DFT results

rutile IrO₂ was studied in revTPSS, where its E_f equals -0.72 eV atom⁻¹. Measurements on it find a formation enthalpy of -241.5 kJ/mol, or -0.8343 eV/atom (298 K).

CsCeCdSe₃ [Cmcm, orthorhombic] was studied in r²SCANh, where its theoretical smallest direct gap equals 2.72 eV. Experiment gives it a band gap of 2.4 eV (orthorhombic).

Within SCAN, orthorhombic SiP [Cmc2₁, orthorhombic] is found to have an E_f of -0.18 eV atom⁻¹. In the lab, it shows a formation enthalpy of -62 kJ/mol (298 K, relative to white phosphorus).

GaP (geometry optimized with r2SCAN) was studied in QSGW with the vertex, where its theoretical electronic band gap equals 2.50 eV. Experiment gives it a band gap of 2.3 eV (p-type).

barringerite (Fe₂P) was studied in PBE0, where its bulk modulus B equals 114 GPa. When it is measured, the bulk modulus is 165 GPa (powder).

orthorhombic NdGaO₃ was studied in rev-vdW-DF2, where its cell parameter a equals 5.571 Å, its unit-cell parameter b equals 7.755 Å and its cell length c equals 5.444 Å. In experiments on it, a = 3.841 Å (perovskite, pseudocubic lattice parameter, on the paper's own axes).

Within revPBE+D3, FeAl₂O₄ spinel (remark: D3 may have made this false) is found to have a bulk modulus B of 193 GPa. As measured, it has a bulk modulus of 211 GPa.

bromellite (BeO) was studied in PBE (remark: of the electrons alone, at long wavelengths), where its RI equals 1.76 and its optical birefringence equals 0.0184. When BeO (P63mc) is measured, the refractive index is 1.73 (wurtzite, at 589 nm, 293 K) and the size of the birefringence is 0.014 (single crystal).

alpha-PdSn₂ was studied in HSEsol, where its volume equals 21.0 Å³/atom. In experiments on PdSn2 (I41/acd), the volume is 21.37 Å³/atom (diffraction).

Within rVV10, ZrAu₂ [I4/mmm, tetragonal] is found to have an E_f of -0.58 eV atom⁻¹.

Within vdW-DF3-opt2, rocksalt EuS is found to have a cell parameter a of 5.781 Å. Experimentally, it has a = 5.97 Å.

Within optB86b-vdW, Na₂In₂GeSe₆ [Cc, monoclinic] is found to have an E_f of -0.67 eV atom⁻¹.

Within RPBE, α-TeO₂ is found to have a volume of 17.9 Å³/atom. Experimentally, it has a volume of 14.70 Å³/atom (diffraction).

Within HSEsol, marcasite-type OsP2 [Pnnm] is found to have a theoretical electronic band gap of 1.44 eV. Experimentally, it has a band gap of 1.13 eV (powder, 298 K, diffuse reflectance).

Within RPBE, C15 CaAl₂ [Fd3̄m, cubic] is found to have an elastic modulus C33 of 105 GPa, an elastic modulus C44 of 37.7 GPa and an elastic modulus C66 of 37.7 GPa.

K₂EuSiSe₅ [P2₁/c, monoclinic] was studied in HSEsol, where its cell parameter a equals 11.562 Å, its unit-cell parameter b equals 9.825 Å, its cell length c equals 8.857 Å and its angle β between lattice vectors a and c equals 91.69 °.